Computed values

We ran r2SCAN on Na4IF3 [Pm-3m] and found that its hole effective mass (harmonic mean over directions) is 1.462 m0.
We ran LDA on CdBeSSe [R3m] and found that its hole effective mass (harmonic mean over directions) is 0.370 m0.
We ran mBJ on rhombohedral NaN3 (at 7.5 GPa) and found that its hole effective mass (harmonic mean over directions) is 2.124 m0.
We ran PBEsol+D3 on zinc-blende AlP [F-43m] and found that its hole effective mass (harmonic mean over directions) is 0.347 m0.
When ordered In0.5Sc0.5N [P-4m2] (on the lattice of InGaN2) is calculated with PBE, the hole effective mass (harmonic mean over directions) is 0.983 m0.
We ran r2SCAN on Sr2ZnP2 [I4/mmm] and found that its hole effective mass (harmonic mean over directions) is 0.451 m0.
We ran MS2 on MgZn2O3 [I4/mmm] (-0.75% uniaxial strain along [001]) (remark: doubtful) and found that its hole effective mass (harmonic mean over directions) is 0.829 m0.
When B3 ZnO (-2.4% uniaxial strain along [110]) is calculated with r2SCAN, the hole effective mass (harmonic mean over directions) is 0.508 m0, the E_strained − E_unstrained is 2.548 meV per atom and the uniaxial stress (tension positive) is -2.946 GPa. When unstrained ZnO (wurtzite, P63mc) is measured, the hole mass is 0.59 m_e.
We ran PBE on BeZnS2 [P-4m2] (-2.4% uniaxial strain along [001]) and found that its hole effective mass (harmonic mean over directions) is 0.447 m0, its E_strained − E_unstrained is 2.661 meV per atom and its uniaxial stress (tension positive) is -1.950 GPa.
When sphalerite (ZnS) (at 3 GPa) is calculated with PW91, the hole effective mass (harmonic mean over directions) is 0.372 m0. When ZnS (zincblende, F-43m) at ambient pressure is measured, the hole mass is 0.59 m_e (300 K).
We ran LDA on ordered Mg0.5Zn0.5Se [P3m1] (-1.5% biaxial strain in the (0001) plane) and found that its hole effective mass (harmonic mean over directions) is 0.332 m0, its E_strained − E_unstrained is 3.704 meV per atom and its average of the two in-plane principal stresses (tension taken as positive) is -1.647 GPa.
We ran PBEsol on AlN and found that its hole effective mass (harmonic mean over directions) is 0.679 m0, its Voigt–Reuss–Hill shear modulus is 119.8 GPa, its aggregate Young's modulus Y (VRH) is 300.1 GPa, its C11 is 381.4 GPa, its C12 is 137.6 GPa and its C13 is 107.4 GPa. Experiment gives it a shear modulus of 131 GPa, a Young's modulus of 345 GPa (hexagonal), a C11 of 411 GPa (wurtzite, single crystal, Brillouin scattering), a C12 of 148.5 GPa (single crystal, 300 K) and a C13 of 99 GPa (wurtzite, 298 K).
When PbFCl-type SrFCl is calculated with GLLB-SC (remark: doubtful), the hole effective mass (harmonic mean over directions) is 1.648 m0.
When cubic BaCl2 is calculated with rSCAN, the hole effective mass (harmonic mean over directions) is 1.237 m0.
When RbLiSe [P4/nmm] (on the lattice of RbLiS) is calculated with r2SCAN, the hole effective mass (harmonic mean over directions) is 0.843 m0.
We ran PW91 on InAlO3 [R3m] (-2.4% biaxial strain in the (0001) plane) (remark: doubtful) and found that its hole effective mass (harmonic mean over directions) is 1.520 m0.